Simulation summary

Task: estimate the SG4 result for the (010) Pb<sub>3</sub>SeTe<sub>2</sub> surface (Pmmn, orthorhombic) (9.5 Å film).
Answer: ionization energy 4.5 eV

Task: estimate the DFT (PBEsol) result for BiLa<sub>2</sub>O<sub>2</sub> (Fmmm, orthorhombic).
Answer: cell length a 5.702 Å, lattice parameter b 5.696 Å, lattice parameter c 14.04 Å, ρ 7.555 g/cc, mean NN distance 2.612 Å and average bond length from La to its 4 closest atoms 2.350 Å

Task: estimate the DFT (PBEsol) result for Mo<sub>5</sub>Nb<sub>6</sub>Ge (Immm, orthorhombic).
Answer: lowest optical phonon frequency at Γ (imaginary shown as negative) 110.0 cm^-1

Task: estimate the DFT (PBEsol) result for ReAcMgO<sub>6</sub> (P312, trigonal).
Answer: ΔE<sub>f</sub> -2.5 eV/atom

Task: estimate the DFT (PBEsol) result for the (010) NiCo<sub>8</sub>Fe<sub>2</sub>Mn surface (Cmm2, orthorhombic) (10.5 Å film).
Answer: work function Φ 4.8 eV

Q: What does MACE-MPA-0 (machine-learned potential) give for ScFe6Ge6 (P6/mmm) (remark: not the ground state)?
A: The average volume per atom is 14 Å^3/atom.
As measured, it has a volume of 13.66 Å³/atom (diffraction).

Task: estimate the DFT-LDA result for the (100) surface of SrGaAlSe4 (P4/nbm) (11.5 Å film).
Answer: ionization energy 6.2 eV

Task: estimate the DFT (PBEsol) result for Ru<sub>2</sub>Mo (P6<sub>3</sub>/mmc, hexagonal).
Answer: average volume per atom 14 Å^3/atom

Task: estimate the AM05 result for the (10-10) surface of TaWCo4 (P-3m1) (4.0 Å film).
Answer: electronic DOS in a window of about ±0.2 eV centered on the Fermi energy 1.313 states/eV per atom, near-E<sub>F</sub> spin polarization -11.60 % and maximum atom-resolved spin moment 0.924 μ_B

Q: What does AM05 give for the (11-20) ordered W<sub>0.25</sub>Mo<sub>0.75</sub>Ru surface (P-6m2, hexagonal) (6.9 Å film)?
A: The work function Φ is 3.7 eV.

Q: What does PET-OMat-S (machine-learned potential) give for AlMoNbTi (P4mm, tetragonal)?
A: The average volume per atom is 17 Å^3/atom.

Task: estimate the r2SCAN meta-GGA result for iron replacing nickel (Fe<sub>Ni</sub>) (site 2 of 7) in Ni<sub>7</sub>PtGe<sub>5</sub>Si<sub>3</sub> (Pm, monoclinic) (1 in 14).
Answer: cell length a 5.277 Å, lattice parameter b 3.426 Å, lattice parameter c 11.65 Å, doped-site bond distance d<sub>avg</sub>, averaged over the 10 nearest neighbours 2.524 Å and ΔV/V (per-atom volumes) -0.167 %

Task: estimate the r2SCAN+SOC result for a neutral yttrium interstitial (Y<sub>i</sub>) in GaYLa<sub>2</sub>N (P4/mmm, tetragonal) (30-atom cell, from the pure elements) (remark: doubtful: it includes the strain energy of another functional's geometry).
Answer: E<sub>form</sub> 3.7 eV

Task: estimate the HISS result for Ta (Fd-3m, cubic).
Answer: average volume per atom 18 Å^3/atom
As measured, Ta (P-421m) has a volume of 18.34 Å³/atom (diffraction).

Q: What does r2SCAN meta-GGA give for the (0001) GaZn<sub>2</sub>Rh surface (P6<sub>3</sub>/mmc, hexagonal) (7.9 Å film)?
A: The mean NN distance is 2.490 Å, the slab thickness between the outermost nuclei is 6.282 Å and the shortest nearest-neighbor distance is 2.439 Å.

Task: estimate the HSE12s result for platinum replacing gold (Pt<sub>Au</sub>) (5-fold site) in AlGaAu<sub>2</sub>Ba (Cmme, orthorhombic) (1 in 12).
Answer: electronic DOS in a window of about ±0.4 eV centered on the Fermi energy 0.486 states/eV per atom

Task: estimate the DFT (PBEsol) result for the (110) RbCl<sub>2</sub>F surface (P4/mmm, tetragonal) (11.2 Å film).
Answer: EA 3.8 eV

Q: What does DFT (PBEsol) give for a neutral zirconium-on-hafnium antisite (Zr<sub>Hf</sub>) in ordered Hf<sub>0.5</sub>Zr<sub>0.5</sub> (P-6m2, hexagonal) (under +3% of biaxial strain in the (0001) plane, 36-atom cell, Hf-rich)?
A: The E<sub>form</sub> is -0.1 eV.

Task: estimate the DFT (PBEsol) result for the (110) HfTe<sub>4</sub> surface (P4/mcc, tetragonal) (9.2 Å film).
Answer: calculated band gap 0.0 eV

Task: estimate the HSE06 hybrid DFT result for sulfur replacing selenium (S<sub>Se</sub>) (site 3 of 4) in wurtz-kesterite ZnLi<sub>2</sub>GeSe<sub>4</sub> (1 in 16).
Answer: cell length a 6.585 Å, lattice parameter b 6.872 Å, lattice parameter c 10.54 Å, doped-site bond distance d<sub>avg</sub>, averaged over the 4 nearest neighbours 2.377 Å and ΔV/V (per-atom volumes) -0.993 %

Q: What does GAM give for a neutral Cl interstitial in Ag2PbMnCl6 (R-3) (30-atom cell)?
A: The total magnetic moment per cell is 13.99 μ_B and the maximum atom-resolved spin moment is 4.541 μ_B.

Task: estimate the HSE06 hybrid DFT result for an atomically thin sheet of HgI<sub>2</sub>.
Answer: ionization energy 7.1 eV

Q: What does HSEsol give for NbZr<sub>4</sub>HfN<sub>6</sub> (P3m1, trigonal)?
A: The electronic DOS in a window of about ±0.4 eV centered on the Fermi energy is 0.286 states/eV per atom.

Q: What does r2SCAN meta-GGA give for mercury replacing aluminum (Hg<sub>Al</sub>) (next to 3 Al and 8 Cu) in eta2-CuAl (10% Hg)?
A: The electronic DOS in a window of about ±0.4 eV centered on the Fermi energy is 0.214 states/eV per atom.